Computed values

hexagonal NaTlTe2 (space group P6_3/mmc) by r²SCAN+rVV10 → computed electronic band gap 0.00 eV
spinel Lu2MgSe4, gap: HSE06, wavelength: 589, thickness: 500 by r²SCAN+rVV10 with independent particles and HSE06's gap, at long wavelengths → n(0) (IPA) 2.41, Δn(ω→0) in the IPA 0.000
KScF4 (space group P2/c) by r2SCAN meta-GGA → computed electronic band gap 7.63 eV
hexagonal Ta2Os3Si (space group P6_3/mmc) by r2SCAN meta-GGA → ΔHf -0.25 eV per atom
rhombohedral BaSrFe2O6 (space group R-3m) by PBE+U → largest atom-resolved magnetic moment 3.54 μ_B, spontaneous magnetization 0.45 T, magnitude of the spin polarization at the Fermi level 100 %, lowest energy among non-FM spin configurations, referenced to FM -32 meV per magnetic atom
Sr3Fe3O8 (space group C2/m) by r²SCAN+U+rVV10 → magnetic moment per atom 0.29 μ_B/atom
Li4IrO5 (space group I4/m) by DFT (PBE) → magnetic moment per atom 0.00 μ_B/atom
hexagonal ScFeC (space group P-62m) by DFT (PBE) → modulus of rigidity (G) 120 GPa, modulus of elasticity 301 GPa
monoclinic MoO2 (space group C2/m) by r²SCAN+U → V/N 12.4 Å³ per atom [lab value: MoO2 (P21/c): volume 10.83 Å³/atom (diffraction)]
trigonal Na2Rh2Sn (space group P-3m1) by the learned potential PET-MAD, at its own relaxed structure and not DFT's → equilibrium volume predicted by a machine-learned interatomic potential 21.33 Å³ per atom, formation energy ΔEf with structures relaxed and evaluated by a machine-learned interatomic potential -0.085 eV per atom, formation energy with respect to competing phases, with relaxations and energies from the same ML interatomic potential 166 meV per atom
tetragonal Ta5Os4Ir7 (space group P-42m) by DFT (PBE) → V/N 15.4 Å³ per atom
rhombohedral Cs3HgMn2Br9 (space group R3m) by r²SCAN+U+rVV10 → V/N 32.8 Å³ per atom
triclinic Na4SnO4 (space group P-1) by r2SCAN meta-GGA → volumetric mass density 3.42 g/cm3, formation energy with respect to competing phases 26 meV per atom, atomisation energy per atom 3.81 eV per atom
SrRh2Cu3 (space group P6/mmm) by r2SCAN meta-GGA → volumetric mass density 8.28 g/cm3, formation energy with respect to competing phases 82 meV per atom, atomisation energy per atom 4.12 eV per atom, DOS at EF 0.65 per eV per atom
orthorhombic NbNiAl (space group Cmcm) by r²SCAN+rVV10 → ΔHf -0.49 eV per atom
tetragonal Ba2CuMoO6 (space group I4/mmm) by HSE06 hybrid DFT → computed electronic band gap 3.00 eV
tetragonal RbK3O2 (space group P-4m2) by HSE06 hybrid DFT → computed electronic band gap 2.92 eV
tetragonal Ca2EuPbO (space group P4/mmm) by r²SCAN+rVV10 → V/N 23.4 Å³ per atom
rhombohedral Mn2GeRuO6 (space group R3) by PBE+U → computed electronic band gap 0.00 eV
cubic LiFeCr4S8 (space group F-43m) by r2SCAN meta-GGA → V/N 17.8 Å³ per atom
Li4Cr3MoO8 (space group R-3m) by HSE06 hybrid DFT → computed electronic band gap 2.90 eV
trigonal Zr2Mn2N (space group P-3m1) by r²SCAN+rVV10 → volumetric mass density 6.31 g/cm3, formation energy with respect to competing phases 216 meV per atom, atomisation energy per atom 5.44 eV per atom, DOS at EF 0.53 per eV per atom
tetragonal Ba2PdO2Cl2 (space group I4/mmm) by HSE06 hybrid DFT → computed direct band gap 1.50 eV
monoclinic Cs3Co2O5 (space group Cm) by r²SCAN+U (remark: the magnetic order is undecided) → largest atom-resolved magnetic moment 2.87 μ_B, spontaneous magnetization 0.05 T, lowest energy among non-FM spin configurations, referenced to FM -290 meV per magnetic atom